Simulation summary

At the PBE+D3(BJ)+SOC level, indium arsenide (InAs) (uniaxial strain ∥ [001]: +1%) shows a V/N of 29.2 Å3/atom. Experiment gives unstrained InAs (F-43m) a volume of 27.79 Å³/atom (diffraction).